Ti5Rh6Al intermetallic (Immm, No. 71), (112)-oriented surface
functional: r²SCAN
WF: 4.0 eV

yttrium aluminum technetium oxide Y24Al7TcO48 (P1, No. 1)
functional: r²SCAN
remark: the magnetic order is undecided
magnetic moment per atom: 0.0 μB/atom

lanthanum magnesium germanide LaMg6Ge2 (P-3m1, No. 164), (01-12)-oriented surface
functional: r²SCAN
γ_surf: 0.6 J m-2

stannite Ag2CdGeSe4 (I-42m, No. 121), (001)-oriented surface
functional: r2SCAN+rVV10
γ_surf: 0.3 J m-2

YNiGa (Pnma), (101) surface, no spin
functional: r2SCAN+rVV10
γ_surf: 1.4 J m-2

HfAu3 (Pmmn), (011) surface
functional: r2SCAN+rVV10
WF: 5.0 eV

strontium cobalt tantalum oxide Sr2CoTaO6 (Fm-3m, No. 225)
functional: r2SCAN+U
formation enthalpy: -2.9 eV per atom

titanium nickel phosphide TiNi4P2 (P42/mnm, No. 136)
functional: r²SCAN
remark: the magnetic order is undecided
maximum local magnetic moment: 0.29 Bohr magnetons
μ_0M: 0.10 T
absolute value of the spin polarization at E_F: 0.00 %
magnetic energy difference ΔE = E_other − E_FM (lowest-energy other order): 2 meV per magnetic atom

tetragonal BaO2, cesium substitutional on barium
functional: the study of a defect (r2SCAN, against HSE06's band edges, with one trapped carrier's self-interaction removed)
defect formation energy for a midgap Fermi level, minimized over the allowed atomic chemical potentials: -0.04 eV

scandium aluminum boride ScAl2B6 (P6/mmm, No. 191)
functional: r2SCAN+rVV10
bulk modulus B_0: 200 GPa

ordered Mg0.8Hg0.2S (I-4, No. 82)
functional: HSE06
computed smallest valence-to-conduction band separation at the same k-point: 3.48 eV
computed electronic band gap E_g with SOC included: 3.45 eV

Mn2Pd3 (I4/mmm), (105) surface, slab: large
functional: RPBE
RPBE adsorption energy of H: -0.29 eV
RPBE adsorption energy of S: -1.49 eV
RPBE adsorption energy difference E_ads(H) − E_ads(S): 1.20 eV

Nb6GaSn intermetallic (Pm-3, No. 200), (201)-oriented surface
functional: r²SCAN
WF: 4.0 eV

cubic SrVO3 (Pm-3m), (100) surface
functional: r²SCAN
γ_surf: 1.3 J m-2

Cs4LaSc3P8S28 (C2, No. 5)
functional: HSEsol
computed electronic band gap E_g with SOC included: 3.15 eV
D_calc: 2.75 g/cm^3
energy above the lowest-energy combination of other phases: 17 meV atom⁻¹

potassium gadolinium palladium oxide KGdPdO3 (C2/m, No. 12)
functional: r²SCAN
minimum site-exchange energy of two unlike atoms: 1.50 eV

Mn3Sn intermetallic (Pm-3m, No. 221)
functional: r²SCAN
formation enthalpy: -0.1 eV per atom

copper manganese indium selenide CuMnInSe3 (Cm, No. 8), neutral vacancy on the selenium sublattice
functional: r2SCAN+rVV10
vacancy-induced change in total magnetic moment: 0.00 Bohr magnetons

strontium rhodium oxide Sr2RhO3 (Immm, No. 71), carbon at an interstitial site
functional: r²SCAN
lattice volume expansion due to a single carbon interstitial: 18.9 Å3
C-induced change in net cell magnetic moment (one atom added): 2.89 Bohr magnetons

silver copper zirconium telluride AgCuZrTe3 (C2/m, No. 12)
functional: r2SCAN+rVV10
atomic volume: 27 Å^3/atom

Hf5CN4 (R-3m), neutral N vacancy
functional: r²SCAN
vacancy-induced change in total magnetic moment: 0.00 Bohr magnetons

BiSb3Se6 (R3m, No. 160)
functional: r²SCAN
atomic volume: 29 Å^3/atom

SrCd4Sn2 intermetallic (Cmmm, No. 65), (041)-oriented surface
functional: RPBE
remark: relaxed again to a volume 9% larger than its try's
RPBE adsorption energy of C: 4.07 eV

ErNiIn intermetallic (P-62m, No. 189)
functional: r2SCAN+rVV10
bulk modulus B_0: 102 GPa

hafnium copper germanide Hf3Cu4Ge2 (P-62m, No. 189), (11-21)-oriented surface
functional: RPBE
RPBE adsorption energy of N: -1.68 eV

Ti3C2Se2 (R-3m, No. 166), (0001)-oriented surface
functional: r²SCAN
WF: 5.5 eV

lithium tantalum oxide Li3TaO4 (P2/c, No. 13)
functional: HSE06
computed band gap: 6.3 eV
measured: Li3TaO4 (alloy, Fm-3m): band gap 4.65 eV

BeTe (Fm-3m)
functional: HSE06
formation enthalpy: 0.1 eV per atom

niobium aluminum carbide Nb4AlC3 (P63/mmc, No. 194)
functional: r2SCAN+rVV10
magnetic moment per atom: 0.0 μB/atom

lanthanum nickel ruthenium silicide La4Ni3RuSi4 (P-4m2, No. 115)
functional: r²SCAN
D_calc: 6.37 g/cm^3
energy above the lowest-energy combination of other phases: 41 meV atom⁻¹
cohesive energy E_c: 5.29 eV per atom
electronic DOS g(E_F): 0.59 per eV per atom

RbCu2In9 intermetallic (P6/mmm, No. 191)
functional: r2SCAN+rVV10
crystal elongation from the Wulff construction: 1.1
flatness of the equilibrium crystal shape: 1
area fraction of the dominant facet family in the Wulff shape: 42 %
Wulff-averaged surface energy: 0.51 J m-2
formation energy ΔE_f for a 5 nm crystallite: 0.019 eV per atom
sphericity of the equilibrium crystal shape: 0.95

Ni13Al4Sb2Si2O28 (C2/m, No. 12)
functional: r2SCAN+U
formation enthalpy: -1.9 eV per atom